DFT results

When Cu2CdTiS4 [I-42m, No. 121] is calculated with DFT (PBEsol), the calculated VBM–CBM gap is 0.67 eV. We ran r2SCAN+D3(BJ) on matlockite-type CaFI [P4/nmm, No. 129] (remark: doubtful: it includes the strain energy of another functional's geometry) and found that its E_f is -3.21 eV atom⁻¹. When an isolated sheet of InS (cell parameters taken from InSe) is calculated with DFT (PBEsol), the ionization potential (IP) is 6.17 eV. We ran LAK on Ba2TiSnO6 [Pmm2, No. 25] and found that its average electron effective mass is 1.67 m_0. When CdI2-type HfS2 (biaxial ε∥ = +0.8%, (0001) plane) is calculated with PBE+D3(BJ) (remark: without LO-TO splitting), the highest phonon wavenumber at q = 0 (without LO–TO splitting) is 329 cm⁻¹. In the lab, unstrained HfS2 (P-3m1) shows a highest zone-centre phonon of 338 cm⁻¹ (Raman at room temperature). When PtAl3 [C2/m, No. 12] is calculated with DFT (PBEsol), the electronic DOS in a window of about ±0.2 eV centered on the Fermi energy is 0.328 states/eV per atom. When A-type Sc2O3 (uniaxial [11-20] strain of +2.4%) is calculated with BLYP, the calculated VBM–CBM gap is 3.49 eV. In the lab, unstrained Sc2O3 (Ia-3) shows a band gap of 5.7 eV. We ran hybrid DFT (HSE06) on β-Si3N4 [P6_3/m, No. 176] (P63/m before relaxation) and found that its calculated VBM–CBM gap is 5.71 eV. In the lab, Si3N4 (amorphous) shows a band gap of 5.0 eV (approximate value). When ThPdSn [F-43m] is calculated with AM05, the Poisson's ratio from the Hill-averaged bulk and shear moduli is 0.317, the polycrystalline longitudinal sound velocity is 4.091 km/s, the vt (polycrystal) is 2.118 km/s and the Debye temperature ΘD from the average sound velocity is 240.8 K. When ThPdSn (P63mc) is measured, the Debye temperature is 200 K (calorimetric, T^3 term of the relaxation heat capacity below 10 K). When SiSn [R3m, No. 160] (biaxial ε∥ = -1.5%, (0001) plane) is calculated with DFT (PBEsol), the cell length a is 4.150 Å, the lattice parameter c is 42.22 Å, the density is 4.644 g/cm³, the avg. NN distance rNN is 2.508 Å, the minimum first-shell coordination distance d_min of Sn is 2.562 Å and the distance from tin to the furthest atom in its first coordination sphere is 2.802 Å. When HfTa2NbO8 [Imm2, No. 44] is calculated with DFT (r2SCAN), the cell length a is 6.804 Å, the lattice parameter b is 6.939 Å, the lattice parameter c is 6.088 Å, the density is 8.796 g/cm³, the avg. NN distance rNN is 2.014 Å and the minimum first-shell coordination distance d_min of Ta is 1.953 Å. When PAsO4 [Pnma, No. 62] is calculated with PBE+D3(BJ) (remark: without LO-TO splitting), the highest phonon wavenumber at q = 0 (without LO–TO splitting) is 1218 cm⁻¹. When ScInN2 [C2/m] (-0.8% uniaxial strain along [001]) is calculated with DFT (PBE) (remark: doubtful: the differences between the cells may be largely numerical noise or rounding), the average electron effective mass is 0.16 m_0. We ran DFT (PBEsol) on HgGaSn2O6 [R3] and found that its V/N is 12.4 Å³ per atom. When wurtzite ZnSe [P6_3mc, No. 186] is calculated with DFT (LDA), the calculated Eg (direct) is 1.256 eV. When ZnSe (P63mc) is measured, the band gap is 2.8 eV (wurtzite). We ran PBE+D3 on Na5AgF6 [P2/m, No. 10] (uniaxial [100] strain of +1.6%) (remark: doubtful) and found that its directionally averaged hole effective mass (harmonic mean) is 9.335 m_0. When HfTi2TaSi4 [Pmmm, No. 47] is calculated with RPBE, the electronic DOS in a window of about ±0.2 eV centered on the Fermi energy is 0.585 states/eV per atom. When alpha-CsSnI3 [Pm-3m] is calculated with WC, the V/N is 47.6 Å³ per atom. As measured, CsSnI3 (Pnma) has a volume of 43.59 Å³/atom (300 K, diffraction). We ran RPBE on Ba2LaTaO6 [C2/m] (+2% biaxial strain in the (001) plane, other dimensions held) (remark: doubtful) and found that its average electron effective mass is 0.79 m_0. When In4Te2SeS [Fmm2, No. 42] is calculated with DFT (PBEsol), the cell length a is 6.894 Å, the lattice parameter b is 11.40 Å, the lattice parameter c is 11.51 Å, the density is 6.062 g/cm³, the avg. NN distance rNN is 2.825 Å and the minimum first-shell coordination distance d_min of In is 2.500 Å. We ran DFT (PBE) on MoCoSiGe [Pmm2, No. 25] and found that its E_f is -0.10 eV atom⁻¹. When Si5C7 [Cm] (-0.5% biaxial strain in the (010) plane) is calculated with DFT (PBEsol), the V/N is 10.3 Å³ per atom. We ran DFT (LDA) on CdCl2 [R-3m, No. 166] (biaxial ε∥ = +1.5%, (0001) plane) and found that its lowest optical phonon frequency at Γ (imaginary shown as negative) is 137.5 cm⁻¹. We ran DFT (PBEsol) on β-Ca and found that its electronic DOS in a window of about ±0.2 eV centered on the Fermi energy is 1.695 states/eV per atom, its mean Fermi velocity ⟨vF⟩ is 3.050 10⁵ m/s, its elastic constant C11 is 13.92 GPa, its elastic constant C12 is 18.22 GPa and its elastic constant C44 is 11.37 GPa. We ran DFT (PBE) on FeCl3 [Pm-3m] (at 4 GPa) and found that its V/N is 24.9 Å³ per atom. When FeCl3 (R-3) at ambient pressure is measured, the volume is 23.04 Å³/atom (diffraction). When hexagonal Mg2Ni (biaxial ε∥ = -1.2%, (11-20) plane) is calculated with DFT (PBE), the electronic DOS in a window of about ±0.4 eV centered on the Fermi energy is 0.493 states/eV per atom, the E_strained − E_unstrained is 2.099 meV per atom and the avg. in-plane stress (+ = tension) is -1.615 GPa. When InGaAl2Se6 [Cm] is calculated with DFT (PBE), the V/N is 25.9 Å³ per atom. We ran HSE06@PBE on Ba2YNbO6 [Fm-3m] (+0.75% biaxial strain in the (110) plane) and found that its calculated Eg (direct) is 4.758 eV. In the lab, unstrained Ba2YNbO6 (Fm-3m) shows a band gap of 3.8 eV (powder, diffuse reflectance). We ran DFT (PBE) on rutile VO2 [P42/mnm] and found that its V/N is 9.9 Å³ per atom. Measurements on it find a volume of 9.77 Å³/atom (diffraction). We ran rev-vdW-DF2 on CdPb2Te3 [C2, No. 5] and found that its vt (polycrystal) is 1.449 km/s and its Debye temperature ΘD from the average sound velocity is 146.6 K. We ran DFT (PBE) on KBiHf2O6 [Amm2, No. 38] and found that its directionally averaged hole effective mass (harmonic mean) is 1.808 m_0. When CdMgSe2 [Cm, No. 8] (cell parameters taken from CdMnSe2) is calculated with DFT (PBEsol), the directionally averaged hole effective mass (harmonic mean) is 0.349 m_0.